Simulation summary

| formula | space group | system | experiment | theory | remark | result |
|---|---|---|---|---|---|---|
| Ga2Te2BrI | Cm | - | - | DFT-r2SCAN | doubtful | CBM effective mass 0.38 m₀ |
| ordered Sr0.5Ca0.5S3 | P-4 | - | - | DFT-PBEsol | - | bulk modulus 48 GPa |
| Cu3C | P6322 | - | - | DFT-r2SCAN | - | formation enthalpy 0.58 eV atom⁻¹ |
| ZrCrN | P4/nmm | - | - | PET-OMat-S (machine-learned potential) | - | wavenumber of the lowest-lying optical phonon at the Brillouin zone centre (negative if imaginary) 119.0 1/cm |
| VAg | P4/nmm | - | - | DFT-r2SCAN | doubtful | average Fermi velocity 3.493 10⁵ m/s |
| Cu3N | Pm-3m | +3% uniaxial strain along [111], other dimensions held | Cu3N (cubic anti-ReO3, Pm-3m): highest zone-centre phonon = 629.1 cm⁻¹ (film, FTIR reflectivity and transmissivity) | DFT-PBEsol | without LO-TO splitting | highest phonon wavenumber at q = 0 (without LO–TO splitting) 649 1/cm |
| Zr4GaN3 | Pm-3m | - | - | DFT-PBEsol | - | wavenumber of the lowest-lying optical phonon at the Brillouin zone centre (negative if imaginary) 117.2 1/cm |
| K2AsBr5 | C2 | - | - | MACE-MPA-0 (machine-learned potential) | without LO-TO splitting | highest phonon wavenumber at q = 0 (without LO–TO splitting) 223 1/cm |
| TiTa2Mo3 | P4/mmm | - | - | r2SCAN+SOC | - | volume 16.3 Å³ per atom |
| Cu3Te2 | P-3m1 | - | - | PET-OMAD-S (machine-learned potential) | without LO-TO splitting | highest phonon wavenumber at q = 0 (without LO–TO splitting) 185 1/cm |
| L12 Pt3Ni | Pm-3m | +2.25% shear strain between [110] and [001] | - | DFT-HSE06 | - | wavenumber of the lowest-lying optical phonon at the Brillouin zone centre (negative if imaginary) 111.4 1/cm |
| YTiB4 | P6/mmm | on the lattice of YZrB4 | - | DFT (LDA) | - | electronic DOS in a window of about ±0.2 eV centered on the Fermi energy 0.278 states/eV per atom |
| Ti2WSi6 | C222 | - | - | WC | - | formation enthalpy -0.58 eV atom⁻¹ |
| In2Al5As4Bi3 | R3m | -0.8% uniaxial strain along [1-100] | - | DFT-r2SCAN | - | volume 28.1 Å³ per atom |
| Rb2PdAuF6 | Fm-3m | - | - | DFT-PBEsol | - | formation enthalpy -1.74 eV atom⁻¹ |
| GaSc3Se3Te3 | Pm | - | - | r2SCAN+rVV10 | - | calculated direct band gap 0.866 eV |